1. trigonal ZrTiC2 in P-3m1: PET-OMat-S (machine-learned potential) (remark: without LO-TO splitting) highest zone-center phonon frequency 680 cm⁻¹
2. rhombohedral Zr6Zn7 in R-3m: MACE-MPA-0 (machine-learned potential) (remark: without LO-TO splitting) highest zone-center phonon frequency 183 cm⁻¹
3. orthorhombic Ba3SnBr2 in Immm: PET-OMat-S (machine-learned potential) (remark: without LO-TO splitting) highest zone-center phonon frequency 107 cm⁻¹
4. orthorhombic ZnPb3Se2Te2 in Cmmm: GFN1-xTB (tight binding) (remark: without LO-TO splitting) highest zone-center phonon frequency 179 cm⁻¹
5. monoclinic CaZn3O4 in Cm: PBEsol (remark: without LO-TO splitting) highest zone-center phonon frequency 536 cm⁻¹
6. monoclinic Cs2PuO2F4 in C2/m: SevenNet-0 (machine-learned potential) (remark: without LO-TO splitting) highest zone-center phonon frequency 908 cm⁻¹
7. rutile MgF2 in P42/mnm, +3% biaxial strain in the (110) plane, other dimensions held: r²SCAN (remark: without LO-TO splitting) highest zone-center phonon frequency 484 cm⁻¹ [experimental value: unstrained MgF2 (rutile, P42/mnm): highest zone-centre phonon 511.2 cm⁻¹ (single crystal, 300 K, Raman spectroscopy)]
8. cubic ScCu5 in F-43m: PET-MAD-S 1.6 (machine-learned potential) (remark: without LO-TO splitting) highest zone-center phonon frequency 350 cm⁻¹
9. Y2ZnIn in Amm2: PET-MAD-S 1.6 (machine-learned potential) (remark: without LO-TO splitting) highest zone-center phonon frequency 179 cm⁻¹
10. Pd4NiCuSn2 in Pmmm: r²SCAN (remark: without LO-TO splitting) highest zone-center phonon frequency 216 cm⁻¹
11. tetragonal Ru2NiCuAl2 in P4mm: MACE-MPA-0 (machine-learned potential) (remark: without LO-TO splitting) highest zone-center phonon frequency 348 cm⁻¹
12. monoclinic TaWTi2C4 in C2/m: PET-OMat-S (machine-learned potential) (remark: without LO-TO splitting) highest zone-center phonon frequency 708 cm⁻¹
13. hexagonal Zr2CoAs2 in P63/mmc: SevenNet-l3i5 (machine-learned potential) (remark: without LO-TO splitting) highest zone-center phonon frequency 305 cm⁻¹
14. trigonal BaErP2O8 in P-3m1: MACE-MPA-0 (machine-learned potential) (remark: without LO-TO splitting) highest zone-center phonon frequency 957 cm⁻¹
15. orthorhombic CTe2 in Cmce: rVV10 (remark: without LO-TO splitting) highest zone-center phonon frequency 1025 cm⁻¹
16. rhombohedral PbZrN2 in R-3m: HSE06 (remark: without LO-TO splitting) highest zone-center phonon frequency 569 cm⁻¹
17. orthorhombic CuCo5 in Cmmm: MACE-MPA-0 (machine-learned potential) (remark: without LO-TO splitting) highest zone-center phonon frequency 242 cm⁻¹
18. rhombohedral Pt3Pd4 in R3: PET-OMat-S (machine-learned potential) (remark: without LO-TO splitting) highest zone-center phonon frequency 195 cm⁻¹
19. orthorhombic LaCoAl4 in Cmcm: SevenNet-l3i5 (machine-learned potential) (remark: without LO-TO splitting) highest zone-center phonon frequency 374 cm⁻¹
20. rhombohedral BeZn4S3Se2 in R3m: MACE-MPA-0 (machine-learned potential) (remark: without LO-TO splitting) highest zone-center phonon frequency 547 cm⁻¹
21. hexagonal Sc3Ni2Ag3 in P-62m: SevenNet-l3i5 (machine-learned potential) (remark: without LO-TO splitting) highest zone-center phonon frequency 180 cm⁻¹
22. rhombohedral Hg3Ga2O6 in R-3c: SevenNet-0+D3(BJ) (machine-learned potential) (remark: without LO-TO splitting) highest zone-center phonon frequency 681 cm⁻¹
23. orthorhombic Rh2GeAs in Pmc21: MACE-MPA-0 (machine-learned potential) (remark: without LO-TO splitting) highest zone-center phonon frequency 239 cm⁻¹
24. tetragonal LaGaOSe2 in P4/nmm: MACE-MPA-0 (machine-learned potential) (remark: without LO-TO splitting) highest zone-center phonon frequency 436 cm⁻¹